HISS gives a Va_Nb[0] center in VNbO₄ (Pmma, #51) (24-site supercell) a total spin moment ms of the cell of 3 μB and a highest spin magnetic moment among all atomic sites of 0.857 μB. r²SCAN predicts that cubic calcium metagermanate perovskite has a volume of 10.4 Å^3/atom. As measured, CaGeO3 (Pnma) has a volume of 10.32 Å³/atom (diffraction).